hybrid DFT (HSE06) predicts that Ni3AuInBi [No. 156] (remark: doubtful: it includes the strain energy of another functional's geometry) has a formation energy from the elements of -0.02 eV per atom.

DFT (r2SCAN) gives YLuF6 [No. 225] a formation energy from the elements of -4.37 eV per atom.

r2SCAN+D3(BJ) predicts that tristrontium silicate [No. 130] has a formation energy from the elements of -3.28 eV per atom.

PET-OMat-S (machine-learned potential) predicts that W2MoCrC4 [P-62m] has a formation energy from the elements of -0.02 eV per atom.

PET-OMat-S (machine-learned potential) gives Mn3Co5Ni2 [No. 123] (remark: not the ground state) a formation energy from the elements of 0.02 eV per atom.

MS1 gives Y2ScRh3 [No. 123] (remark: doubtful: it includes the strain energy of another functional's geometry) a formation energy from the elements of -0.89 eV per atom.

hybrid DFT (HSE06) predicts that Mg6Sn5Bi [No. 71] (remark: doubtful: it includes the strain energy of another functional's geometry) has a formation energy from the elements of -0.10 eV per atom.

DFT-PBEsol gives Ta5VSi2 [No. 115] a formation energy from the elements of -0.31 eV per atom.

r2SCAN+rVV10 gives potassium hexafluoronickelate(IV) [No. 225] a formation energy from the elements of -2.53 eV per atom. Measurements on it find a formation enthalpy of -1963 kJ/mol (at 298 K, by solution calorimetry).

r2SCAN+rVV10 predicts that ZrNbAlC [No. 187] has a formation energy from the elements of -0.70 eV per atom.

DFT (LDA) predicts that TiTaIn2 [No. 123] (remark: doubtful: it includes the strain energy of another functional's geometry) has a formation energy from the elements of -0.04 eV per atom.

hybrid DFT (HSE06) gives Sc3RhCu2 [No. 164] (remark: doubtful: it includes the strain energy of another functional's geometry) a formation energy from the elements of -0.60 eV per atom.

DFT (LDA) predicts that a sheet of Mo2SeTe3 [C2/m] (1 layer) (remark: doubtful: it includes the strain energy of another functional's geometry) has a formation energy from the elements of -0.34 eV per atom.

OFR2 predicts that Ti2TaSi5Ge [P1] (remark: doubtful: it includes the strain energy of another functional's geometry) has a formation energy from the elements of -0.47 eV per atom.

hybrid DFT (HSE06) gives GaAl2C [No. 194] (remark: doubtful: it includes the strain energy of another functional's geometry) a formation energy from the elements of -0.07 eV per atom.

hybrid DFT (HSE06) predicts that CoAg3Ti2Al2 [No. 21] (remark: doubtful: it includes the strain energy of another functional's geometry) has a formation energy from the elements of 0.09 eV per atom.

DFT (r2SCAN) predicts that Pu2Pt [No. 62] (remark: doubtful: it includes the strain energy of another functional's geometry) has a formation energy from the elements of -0.75 eV per atom.

DFT (r2SCAN) predicts that Cu2HgSiSeTe3 [No. 8] has a formation energy from the elements of -0.19 eV per atom.

DFT (r2SCAN) gives ordered Cu2Si0.5Ge0.5 [No. 74] a formation energy from the elements of 0.07 eV per atom.

SevenNet-l3i5 (machine-learned potential) gives CoNiTe4 [No. 12] a formation energy from the elements of -0.24 eV per atom.

DFT-PBEsol gives Sc4Au3In [R-3m] a formation energy from the elements of -0.75 eV per atom.

vdW-DF3-opt2 gives Zn3GaAlN4 [No. 9] (remark: doubtful: it includes the strain energy of another functional's geometry) a formation energy from the elements of -0.41 eV per atom.

PBEsol+D3 gives a 2D sheet of ordered In0.5Al0.25Ga0.25S0.75Se0.25 (remark: doubtful: it includes the strain energy of another functional's geometry) a formation energy from the elements of -0.63 eV per atom.

r2SCAN+D3(BJ) gives Au2Ag [No. 63] a formation energy from the elements of -0.06 eV per atom.